When fcc iridium is calculated with r²SCAN, the volume is 14.2 Å³ per atom. As measured, it has a volume of 14.15 Å³/atom (diffraction). We ran GGA-PBE on MgCdCo2O4 (Pm, #6) (remark: not the ground state) and found that its largest spin moment on one atom is 2.536 μB. We ran GGA-PBEsol on CaBi2 (Cmcm, #63) and found that its lattice constant a is 4.723 Å, its lattice constant b is 16.78 Å, its lattice constant c is 4.523 Å, its density is 8.486 g/cm³ and its mean distance to the nearest neighbour is 3.255 Å. Measurements on CaBi2 (Cmcm) find a = 4.697, b = 17.069, c = 4.613 Å (diffraction, on the paper's own axes). When BaGaBO3H2 (P63/m) is calculated with HSE06@PBE, the calculated smallest direct gap is 5.371 eV. When Mg2ZnO3 (Immm) (+2% biaxial strain in the (010) plane) is calculated with GLLB-SC, the calculated smallest direct gap is 5.205 eV. When PbZnO2 (P4mm, #99) is calculated with r2SCAN+rVV10, the energy of formation is -1.21 eV per atom. We ran r²SCAN on Al3PAsSb (Imm2, #44) (remark: doubtful) and found that its mean electron mass is 0.34 electron masses. We ran PBEsol+U on NiSnO3 (nickel stannate) (R-3, #148) and found that its net moment is 0.00 μB per atom. When Y2Al5BN8 (P3m1, #156) (at 6 gigapascals) is calculated with vdW-DF-C09, the calculated band gap is 1.66 eV. We ran SevenNet-0 (machine-learned potential) on Li2SnF6 (lithium hexafluorostannate) (P-31m, #162) (ε_[11-20] = -0.5%, uniaxial) and found that its energy relative to the unstrained cell is 0.066 meV/atom and its uniaxial stress, positive in tension is -0.377 GPa. We ran DFT-LDA on MnFe2Pt4Pd5 (Pmmm, #47) (at the lattice parameters of MnFe2Pt4Ni5) and found that its density of states within about 0.4 eV of the Fermi level is 0.996 states/eV per atom, its spin polarisation near the Fermi level is -17.56 % and its largest spin moment on one atom is 3.328 μB. We ran vdW-DF2 on CrNbS2Se2 (P2/m) and found that its net moment is 0.43 μB per atom. We ran GGA-PBEsol on AuSn3 (Pm-3m, #221) (remark: doubtful) and found that its density of states within about 0.2 eV of the Fermi level is 0.331 states/eV per atom and its mean Fermi velocity is 10.23 10⁵ m/s. When ordered Sn0.25Si0.75C (P3m1, #156) is calculated with HSEsol, the calculated band gap is 1.87 eV. We ran PW91 on Tl4V2O7 (thallium pyrovanadate) (P-3m1, #164) (ε_[1-100] = +2%, uniaxial) and found that its hole mass (harmonic mean over directions) is 0.723 m_e. When Ge2Sb2Te5 (Cm) is calculated with PET-OMat-S (machine-learned potential), the energy of formation is -0.08 eV per atom. In the lab, Ge2Sb2Te5 (layered tetradymite-like, P-3m1) shows a formation enthalpy of -96.16 kJ/mol (298 K, silver-saturated, extrapolated from 455-505 K, EMF of galvanic cells).